According to rSCAN, AlGa5As6 (P3m1) has a volume of 22.9 Å³ per atom.
At the DFT-r2SCAN level, PdK2F6 (Fm-3m) (remark: doubtful) shows a hole mass (harmonic mean over directions) of 4.945 m_e.
According to r2SCAN+D3(BJ), AsI3 (P63) has a density of 4.605 g/cm³, a mean distance to the nearest neighbour of 2.593 Å, a lattice constant a of 7.217 Å, a lattice constant c of 7.284 Å and a mean distance from the As site to its 3 nearest neighbours of 2.593 Å. As measured, AsI3 (hexagonal, R-3) has a density of 4.73 g/cm³ (298 K).
According to PET-OMAD-S (machine-learned potential), ordered AlP0.6As0.4 (R3m) has a bulk modulus of 77 GPa.
At the DFT-PBE level, Co2CSe (Pmn21) shows a density of states within about 0.2 eV of the Fermi level of 0.693 states/eV per atom.
At the MS2 level, Ag2FCl (P4/mmm) (remark: doubtful: it includes the strain energy of another functional's geometry) shows an energy of formation of -0.53 eV per atom.
At the DFT (LDA) level, Hf2TiN3 (C2/c) shows a density of states within about 0.4 eV of the Fermi level of 0.379 states/eV per atom.
At the rev-vdW-DF2 level, CdI2-type FeI2 (-1.5% (0001) biaxial strain) shows a lattice constant a of 3.900 Å, a lattice constant c of 6.686 Å, a density of 5.837 g/cm³, a mean distance to the nearest neighbour of 2.787 Å, a shortest distance from Fe to its first shell of neighbours of 2.787 Å and a longest distance from Fe to its first shell of neighbours of 2.787 Å. Measurements on unstrained FeI2 (CdI2 type, P-3m1) find a = 4.04, c = 6.74 Å. Measurements on unstrained FeI2 (hexagonal, P-3m1) find a density of 5.31 g/cm³.
At the DFT-r2SCAN level, BaPd2Ge2 (I4/mmm) (at 8 GPa) shows a volume of 19.8 Å³ per atom.
At the GW (G0W0@PBE) level, BAl2N3 (P3m1) shows a calculated band gap of 4.36 eV.
According to MS2, WVO4 (I-4m2) has a density of states within about 0.2 eV of the Fermi level of 0.339 states/eV per atom.
At the SevenNet-0 (machine-learned potential) level, CuAu2Zr6 (C2/m) shows a volume of 20.9 Å³ per atom.
At the optB88-vdW level, ZrBaTe3 (P63/mmc) (remark: doubtful: it includes the strain energy of another functional's geometry) shows an energy of formation of -1.23 eV per atom.
According to rigid-ion Morse (force field), ZnSiO3 (R32) (+3.6% uniaxial deformation along [0001]) has a volume of 9.2 Å³ per atom. Experimentally, unstrained ZnSiO3 (C2/c) has a volume of 11.05 Å³/atom (diffraction).
According to PET-OMat-S (machine-learned potential), Co2HfV2 (I4/mmm) has a volume of 14.6 Å³ per atom.
According to PET-OMat-S (machine-learned potential), PbSi2 (C2/m) (+0.8% biaxial strain in the (001) plane) has an energy relative to the unstrained cell of 1.052 meV/atom and a mean in-plane stress, positive in tension of 0.787 GPa.
According to DFT-r2SCAN, WAs2 (P6222) has a density of 11.40 g/cm³, a mean distance to the nearest neighbour of 2.704 Å, a lattice constant a of 4.712 Å, a lattice constant c of 7.582 Å and a mean distance from the As site to its 10 nearest neighbours of 2.781 Å.
At the DFT-PBE level, Ti2NbHfSi4 (Pmmm) shows a volume of 15.8 Å³ per atom.
At the PBEsol+D3 level, Sb2Te3 (R-3m) (-1% biaxial strain in the (0001) plane) shows a volume of 30.2 Å³ per atom. As measured, unstrained Sb2Te3 (R-3m) has a volume of 31.24 Å³/atom (diffraction).
According to GW (G0W0@LDA), cubic TiSrO3 (Pm-3m) (ε = -3% along [001], all other strain components zero) has a calculated band gap of 3.41 eV. When unstrained TiSrO3 (Pm-3m) is measured, the band gap is 3.2 eV (298 K).
At the MACE-MPA-0 (machine-learned potential) level, WTiSi4 (Amm2) (remark: doubtful: it relaxed to a cell whose proportions differ from the given one's by over 8%) shows a bulk modulus of 141 GPa.
At the vdW-DF-C09 level, CoFeO2 (P3m1) (+0.75% uniaxial deformation along [0001]) shows a density of states within about 0.4 eV of the Fermi level of 1.077 states/eV per atom, a spin polarisation near the Fermi level of -67.58 % and a largest spin moment on one atom of 3.624 μB.
According to DFT-r2SCAN, Co2GeSi (Pmn21) has a net moment of 0.26 μB per atom.
At the DFT-PBEsol level, NiPtSi2 (P4mm) shows a volume of 12.9 Å³ per atom.
According to PET-OMat-S (machine-learned potential), Nb2TiN3 (I4/mmm) (-1% uniaxial deformation along [110]) has a volume of 10.6 Å³ per atom.
At the MACE-MPA-0 (machine-learned potential) level, a sheet of VTaPdS6 shows an energy of formation of -0.65 eV per atom.
At the PET-OMat-S (machine-learned potential) level, IrCoRu (I4mm) shows a lowest optical phonon at the zone centre (negative if imaginary) of 139.4 cm⁻¹.
At the DFT (LDA) level, BN (Fmm2) shows a hole mass (harmonic mean over directions) of 0.896 m_e.
At the PET-MAD-S 1.6 (machine-learned potential) level, AlCuTe2 (R-3m) shows an elastic constant C44 of 13.12 GPa.
At the DFT-PBEsol level, Co3Pd2RuSi3 (Amm2) (shear strain of +1.5% between the [001] and [100] directions) shows a mean distance to the nearest neighbour of 2.307 Å, a shortest distance from Ru to its first shell of neighbours of 2.381 Å and a longest distance from Ru to its first shell of neighbours of 3.049 Å.
At the HSE06@PBE level, CsLi3S2 (P-3m1) (-2% biaxial strain in the (0001) plane) shows a calculated smallest direct gap of 3.820 eV.
At the HSE06@PBE level, ordered AlP0.5As0.5 (R3m) (+1% uniaxial deformation along [0001]) shows a calculated smallest direct gap of 2.990 eV.